Computed values

Formula & Symmetry & System & expt. & Theory & Remark & Result \\
\hline
ordered Mg$_{0.75}$Hg$_{0.25}$Se & P$\bar{4}$3m & +2.4% biaxial strain in the (111) plane & - & PBEsol+D3(BJ) & - & volume 27.2 Å^3/atom \\
RbGaSbH & P3m1 & - & - & SevenNet-0+D3(BJ) (machine-learned potential) & - & elastic stiffness constant C$_{44}$ 12.49 GPa; ν$_{VRH}$ 0.317; longitudinal sound velocity v$_l$ (polycrystalline) 3.108 km s⁻¹; transverse acoustic velocity v$_T$ in polycrystalline form 1.609 km s⁻¹; Debye temperature (elastic) 179.9 K \\
PtRhAl$_2$ & I$\bar{4}$m2 & - & - & DFT-r2SCAN & - & resistivity–mean free path product in the basal plane 9.904 10⁻¹⁶ Ω m²; (ρλ)_c 13.45 10⁻¹⁶ Ω m² \\
NaAu$_2$AlF$_6$ & R$\bar{3}$ & - & - & DFT-PBEsol & - & volume 12.9 Å^3/atom \\
GaAsSiS & P3m1 & - & - & r2SCAN+D3(BJ) & - & formation energy from the elements -0.44 eV per atom \\
Cs3NaMoWO8 & P3m1 & -1% biaxial strain in the (0001) plane & - & DFT-r2SCAN & - & static relative permittivity 7.6 \\
ordered SrSe$_{0.5}$Te$_{0.5}$ & R$\bar{3}$m & - & - & PET-OMAD-S (machine-learned potential) & - & mean phonon thermal conductivity κ$_{ph}$ at a temperature of 300 K 6.402 W/mK; basal-plane (⊥ c) lattice thermal conductivity at T = 300 K 6.026 W/mK; c-axis lattice thermal conductivity at 300 K 7.154 W/mK; average lattice thermal conductivity of the isotopically pure crystal at 300 K 6.602 W/mK \\
Sc3Pd2Ni & P4/mmm & -3% uniaxial strain along [110], other dimensions held & - & DFT-PBEsol & doubtful & strain energy 8.562 meV atom⁻¹ \\
Mo$_2$BP & P6$_3$/mmc & - & - & DFT-PBEsol & - & minimum optical phonon frequency ω$_{min}$ at the Γ point (imaginary modes negative) 128.3 cm⁻¹; basal-plane resistivity due to electron-phonon scattering at 300 K 48.14 μΩ cm; c-axis ρ$_e$-ph at 300 K 29.75 μΩ cm; dimensionless electron–phonon coupling λ$_{el}$-ph 1.239; electron mean free path λ (300 K) 2.292 nm \\
CdSiO$_3$ & Ibam & - & CdSiO3 (P21/c): band gap 5.1 eV (powder, 10 K, synchrotron UV-VUV luminescence excitation edge) & evGW@r2SCAN & - & calculated direct band gap 5.676 eV \\
TaSi & P-6m2 & - & - & vdW-DF3-opt2 & - & volume 16.0 Å^3/atom \\
Co8N & Fm-3m & +4.5% shear strain between [001] and [110] & - & DFT-r2SCAN & - & calculated bandgap 0.00 eV \\